In the lab, bulk Si (Fd-3m) shows a smallest direct gap of 3.4 eV (298 K, at Γ). According to r²SCAN, the (001) surface of Si [C2/m] (4.7 Å film, hydrogen-capped) has a calculated lowest direct band-gap energy E_dir of 2.292 eV.
When CdS (P63mc) is measured, the band gap is 2.41 eV. At the PBEsol level, cadmium(II) sulfide (CdS) [P6_3/mmc, no. 194] shows a calculated lowest direct band-gap energy E_dir of 0.649 eV.
At the PBEsol+D3 level, the (11-20) facet of Hg2Zn3S4Se [R3m, no. 160] (thickness t = 7.9 Å) shows a calculated lowest direct band-gap energy E_dir of 1.671 eV.
According to HSE06, half-Heusler HfPtGe has a calculated lowest direct band-gap energy E_dir of 2.160 eV.
Experimentally, bulk LiBr (Fm-3m) has an optical gap of 7.2 eV (lowest absorption peak). According to HSE06@PBE, the (001) facet of B1 lithium bromide (thickness t = 10.8 Å) has a calculated lowest direct band-gap energy E_dir of 6.111 eV.
At the HSE06@PBE level, the (100) facet of Zn3O2S [Imm2, no. 44] (thickness t = 3.5 Å) shows a calculated lowest direct band-gap energy E_dir of 4.084 eV.
According to HSE06@PBE, the (110) facet of zinc blende tin monocarbide [F-43m, no. 216] (10.8 Å thick hydrogen-passivated film) has a calculated lowest direct band-gap energy E_dir of 2.403 eV.
According to HSE06@PBE, tin difluoride (SnF2) [P4_12_12, no. 92] has a calculated lowest direct band-gap energy E_dir of 4.887 eV.
As measured, bulk GeO2 (rutile, P42/mnm) has a band gap of 4.68 eV. At the HSE06@PBE level, the (100) facet of rutile germanium oxide [P4_2/mnm, no. 136] (thickness t = 15.6 Å) shows a calculated lowest direct band-gap energy E_dir of 3.317 eV.
According to HSE06@PBE, Re3Se4Cl [P-1, no. 2] has a calculated lowest direct band-gap energy E_dir of 1.885 eV.
Experiment gives bulk Bi2S1.5Te1.5 (alloy, R-3m) a band gap of 0.2 eV (ARPES at 10-80 K). At the LDA level, the (010) facet of ordered Bi2S1.5Te1.5 [Cm, no. 8] (thickness t = 8.4 Å) shows a calculated lowest direct band-gap energy E_dir of 0.946 eV.
As measured, LiCaAlF6 (Li2ZrF6 type, P-31c) has a band gap of 12.65 eV. According to PBE0@PBE, lithium calcium hexafluoroaluminate (LiCaAlF6) [P312, no. 149] has a calculated lowest direct band-gap energy E_dir of 11.06 eV.
According to HSE06@PBE, the (100) facet of YAl3N4 [C2/m, no. 12] (thickness t = 9.9 Å) has a calculated lowest direct band-gap energy E_dir of 2.395 eV.
According to LDA, the (11-20) surface of AlBN2 [P3m1] (4.3 Å film) has a calculated lowest direct band-gap energy E_dir of 1.861 eV.
At the PBEsol level, the (110) facet of zinc blende gallium bismide [F-43m, no. 216] (thickness t = 9.0 Å) (remark: doubtful: the gap is so narrow that the bands may be crossed or inverted) shows a calculated lowest direct band-gap energy E_dir of 0.197 eV.
At the vdW-DF2 level, Ge2Si [I-4m2, no. 119] shows a calculated lowest direct band-gap energy E_dir of 0.433 eV.
According to PBEsol, Cd3Zn2S2Se3 [Cm, no. 8] has a calculated lowest direct band-gap energy E_dir of 0.893 eV.
Experiment gives bulk AlAs (F-43m) a smallest direct gap of 3.0 eV (300 K). At the HSE06 level, the (110) facet of aluminium arsenide (AlAs) (thickness t = 8.0 Å) shows a calculated lowest direct band-gap energy E_dir of 2.438 eV.
At the HSE03 level, the (001) facet of ZrOSe [P2_13, no. 198] (thickness t = 5.8 Å) shows a calculated lowest direct band-gap energy E_dir of 2.548 eV.
At the PBE level, the (001) surface of Ruddlesden-Popper Ba2SnO4 [I4/mmm] (19.9 Å film) shows a calculated lowest direct band-gap energy E_dir of 2.200 eV.
According to PBE, the (001) surface of Sb3N5 [Cmcm] (15.6 Å film) has a calculated lowest direct band-gap energy E_dir of 0.285 eV.
At the HSEsol level, the (11-20) facet of Al4PAs2Sb [R3m, no. 160] (thickness t = 10.2 Å) shows a calculated lowest direct band-gap energy E_dir of 1.448 eV.
Experimentally, bulk SiO2 (P42/mnm) has an optical gap of 8.75 eV (single crystal, 290 K, optical absorption threshold). According to HSE06@PBE, the (0001) surface of alpha-quartz SiO2 [P3121] (9.2 Å film) has a calculated lowest direct band-gap energy E_dir of 5.538 eV.
According to HSEsol, a (110)-oriented film of zinc(II) sulfide (ZnS) (~10 Å thick, outermost S replaced by Se) has a calculated lowest direct band-gap energy E_dir of 3.179 eV.
At the LDA level, a sheet of AgNO2 [Imm2] (2 layers) shows a calculated lowest direct band-gap energy E_dir of 1.167 eV.
According to HSE06@PBE, the (11-20) facet of Li4CdP2 [R-3m, no. 166] (thickness t = 8.7 Å) has a calculated lowest direct band-gap energy E_dir of 1.635 eV.
Measurements on bulk SiC (cubic, F-43m) find a smallest direct gap of 6.0 eV (300 K). According to HSE06@PBE, the (110) surface of 3C-SiC [F-43m] (6.2 Å film, hydrogen-capped) has a calculated lowest direct band-gap energy E_dir of 3.432 eV.
According to LAK, SnSi5 [Imm2, no. 44] has a calculated lowest direct band-gap energy E_dir of 1.100 eV.
Experiment gives bulk GaS (P63/mmc) a smallest direct gap of 2.8 eV (298 K, approximate one-photon absorption edge). According to r²SCAN, an ultrathin sheet of hexagonal gallium monosulfide (1-layer-thick film) has a calculated lowest direct band-gap energy E_dir of 3.289 eV.
Experiment gives bulk In0.8Ga0.2Sb (alloy, F-43m) a band gap of 0.23 eV (polycrystal, 300 K, electrical and optical). At the optB88-vdW level, the (100) facet of ordered In0.8Ga0.2Sb [I-4m2, no. 119] (thickness t = 9.3 Å) shows a calculated lowest direct band-gap energy E_dir of 0.492 eV.
According to LDA, an ultrathin sheet of antimony tritelluride (Sb2Te3) [R-3m, no. 166] (2-layer) has a calculated lowest direct band-gap energy E_dir of 0.440 eV.
At the HSE06@PBE level, the (110) facet of CsBrF [I4/mmm, no. 139] (thickness t = 12.1 Å) shows a calculated lowest direct band-gap energy E_dir of 3.930 eV.